Computed values

| formula | space group | case | experimental value | functional | remark | result |
|---|---|---|---|---|---|---|
| Cd<sub>4</sub>In<sub>4</sub>IrLi<sub>3</sub>Pd<sub>4</sub> | Fm-3m, #225 | - | - | HSE06 | - | computed E<sub>gap</sub> 0.0 eV |
| F<sub>4</sub>O<sub>16</sub>Sb<sub>2</sub>Zn<sub>13</sub> | I-4, #82 | - | - | HSE06 | - | magnetization M 0.0 μB per atom |
| C<sub>7</sub>Lu<sub>6</sub>Nb<sub>2</sub> | Fm-3m, #225 | - | - | r2SCAN | - | shear modulus 125 GPa; tensile modulus 299 GPa |
| Tb3Pd3Ga8 | Immm | (001) surface | - | r2SCAN | on (001), nearest to Ga | E<sub>FS</sub>(H<sub>2</sub> dissociation, adjacent fragments, r²SCAN) -0.66 eV |
| Bi<sub>15</sub>GdSSe<sub>16</sub>Te<sub>15</sub> | P1, #1 | - | - | r²SCAN+rVV10 | - | mean atomic volume 31 Å^3/atom |
| SmThGe2 | I41/amd | - | - | r2SCAN | 4f moments left out | magnetization M 0.0 μB per atom |
| CeSi | I4<sub>1</sub>/amd, #141 | - | CeSi (Pnma): volume = 24.42 Å³/atom (diffraction) | r2SCAN | - | mean atomic volume 24 Å^3/atom |
| GaLaO<sub>6</sub>Te | P-31c, #163 | - | - | r2SCAN | - | mean atomic volume 13 Å^3/atom |
| Ti5Hg2Al4 | I4/mmm | - | - | r2SCAN | - | shear modulus 47 GPa; tensile modulus 122 GPa |
| GdIn<sub>7</sub>SSe<sub>19</sub> | P2<sub>1</sub>, #4 | - | - | r2SCAN | - | calculated density 4.85 g/cm3; energy above the lowest-energy combination of other phases 75 meV/atom; cohesive energy per atom 3.13 eV/atom |
| Co<sub>2</sub>MoSi<sub>2</sub>Zr | Pmn2<sub>1</sub>, #31 | - | - | r²SCAN+rVV10 | - | mean atomic volume 13 Å^3/atom |
| CuAlF6 | R-3 | - | - | r2SCAN | - | mean atomic volume 11 Å^3/atom |
| ZrPt5Al | P4/mmm | (111) surface | - | PBEsol | - | surface energy 2.2 J/m2 |
| BeGaN<sub>4</sub>PZn | Pc, #7 | (110) slab | - | r2SCAN | may be polar | surface energy 1.7 J/m2 |
| CsN<sub>5</sub>Sc<sub>2</sub>Zr<sub>2</sub> | Cmmm, #65 | - | - | r2SCAN | - | calculated density 5.23 g/cm3; energy above the lowest-energy combination of other phases 170 meV/atom; cohesive energy per atom 5.97 eV/atom |
| ILiMg<sub>2</sub>Te<sub>2</sub> | Cmc2<sub>1</sub>, #36 | (150) slab | - | r²SCAN+rVV10 | - | surface energy 0.4 J/m2 |
| KGe2(AsO4)3 | R-3 | - | - | PBEsol | - | mean atomic volume 13 Å^3/atom |
| Ir<sub>5</sub>Si<sub>4</sub> | P4/m, #83 | (211) slab | - | r2SCAN | - | surface energy 1.1 J/m2 |
| NNb | P-62m, #189 | - | NNb (Fm-3m): volume = 10.47 Å³/atom (diffraction) | r2SCAN | - | mean atomic volume 11 Å^3/atom |
| Nb4Ge4Sb3Te | P4mm | - | - | r2SCAN | - | E<sub>f</sub> -0.3 eV/atom |
| In<sub>5</sub>KSe<sub>10</sub>Tl<sub>4</sub> | I4/mcm, #140 | - | - | the study of doping limits (r²SCAN+rVV10, against HSE06's band edges) | - | p-type Fermi-level pinning energy above the valence-band maximum -0.65 eV; n-type Fermi-level limit below E<sub>C</sub> -0.01 eV |
| Mg8TcCd8Sn15As32 | P-4 | (100) surface | - | r²SCAN+rVV10 | - | surface energy 0.8 J/m2 |
| AlLu<sub>2</sub>Ni | Fm-3m, #225 | - | - | r2SCAN | - | E<sub>f</sub> -0.4 eV/atom |
| CrTi2O6 | Cmmm | double counting: fixed, kelvin: 600 | - | r²SCAN+DMFT at 600 K with a fixed double counting | - | smaller of the magnetic-ion shares of the valence and conduction band edge states in DMFT, taken as 0 when no gap exists or a wide band sets it 0.00 % |